Simulation summary

Ga2 S5 Sn2 (Pna2_1, No. 33); PBEsol; mean atomic volume: 22.9 A^3/atom [experiment: volume = 23.33 Å³/atom (diffraction)]
antifluorite Be2B (Fm-3m); r2SCAN0; mean atomic volume: 7.9 A^3/atom [experiment: volume = 8.49 Å³/atom (diffraction)]
Eu2 Ge2 O1 S6 Zn1 (P-42_1m, No. 113); vdW-DF2; mean atomic volume: 24.4 A^3/atom
InTe (Fm-3m); vdW-DF3-opt2; mean atomic volume: 30.2 A^3/atom [experiment: volume = 29.22 Å³/atom (diffraction)]
Cr23C6 (Fm-3m); HSE06+D3; mean atomic volume: 11.5 A^3/atom [experiment: volume = 10.41 Å³/atom (diffraction)]
YbPO4 (I41/amd); HSE06; mean atomic volume: 11.7 A^3/atom [experiment: volume = 11.52 Å³/atom (diffraction)]
α-vanadium(V) oxide (Pmmn, No. 59); BLYP (remark: it relaxed far from the starting structure); mean atomic volume: 16.5 A^3/atom [experiment: volume = 12.91 Å³/atom (diffraction)]
Cu1 Mn1 O2 (C2/m, No. 12); BLYP; mean atomic volume: 12.4 A^3/atom [experiment: volume = 11.38 Å³/atom (diffraction)]
vanadium(III) chloride (R-3, No. 148); LDA; mean atomic volume: 20.2 A^3/atom [experiment: volume = 22.62 Å³/atom (diffraction)]
CsHoZnTe3 (Cmcm); BLYP; mean atomic volume: 40.6 A^3/atom [experiment: volume = 35.31 Å³/atom (153 K, diffraction)]
C15 HfV2 (Fd-3m); AM05; mean atomic volume: 15.7 A^3/atom [experiment: volume = 16.87 Å³/atom (diffraction)]
Heusler Ru2MnSi; vdW-DF2; mean atomic volume: 13.8 A^3/atom
Lu5 Sn3 (P6_3/mcm, No. 193); MACE-MPA-0 (a learned potential that was trained on PBE), at its own relaxed structure and not DFT's; mean atomic volume: 26.7 A^3/atom
B2 Co3 Lu1 (P6/mmm, No. 191); HSEsol; mean atomic volume: 10.3 A^3/atom [experiment: volume = 10.77 Å³/atom (diffraction)]
KNb3O8 (Cmcm); BEEF-vdW; mean atomic volume: 15.8 A^3/atom [experiment: volume = 14.91 Å³/atom (diffraction)]
lead sesquioxide (P2_1/c, No. 14); rVV10; mean atomic volume: 16.2 A^3/atom [experiment: volume = 15.28 Å³/atom (diffraction)]